Calculated properties

With SCAN, we obtain for antifluorite Mg2Sn (Fm-3m) a rigidity modulus μ of the isotropic aggregate of 36.1 GPa, an effective isotropic Young modulus Y of 86.1 GPa, a Poisson coefficient ν in the isotropic approximation of 0.192, a C11 of 88.3 GPa, a C12 of 25.8 GPa and a C13 of 25.8 GPa. Measurements on it find a shear modulus of 34.2 GPa (single crystal, isotropic average of measured single-crystal elastic constants), a C11 of 82.4 GPa (sound velocities) and a C12 of 20.8 GPa (300 K). Calculations on chalcopyrite CuGaTe2 (I-42d) with HSE06+D3 yield a rigidity modulus μ of the isotropic aggregate of 28.2 GPa, an effective isotropic Young modulus Y of 73.2 GPa, a Poisson coefficient ν in the isotropic approximation of 0.300, a C11 of 84.5 GPa, a C12 of 48.5 GPa and a C13 of 49.2 GPa. Measurements on it find a Young's modulus of 60.4 GPa (chalcopyrite, ultrasound). With rev-vdW-DF2, we obtain for rock-salt NaF (Fm-3m) a rigidity modulus μ of the isotropic aggregate of 32.7 GPa, an effective isotropic Young modulus Y of 80.1 GPa, a Poisson coefficient ν in the isotropic approximation of 0.223, a C11 of 104 GPa, a C12 of 20.1 GPa and a C13 of 20.1 GPa. Experiment gives NaF (Fm-3m) a shear modulus of 31 GPa (polycrystal, 298 K), a Young's modulus of 76 GPa, a Poisson's ratio of 0.234 (298.15 K), a C11 of 96.3 GPa (300 K) and a C12 of 23.8 GPa (cubic, single crystal). Calculations on samarium aluminate perovskite with optB88-vdW yield a rigidity modulus μ of the isotropic aggregate of 116 GPa, an effective isotropic Young modulus Y of 289 GPa, a Poisson coefficient ν in the isotropic approximation of 0.245, a C11 of 292 GPa, a C12 of 105 GPa and a C13 of 110 GPa. Experimentally, SmAlO3 (Pnma) has a shear modulus of 123 GPa (perovskite, isotropic aggregate value).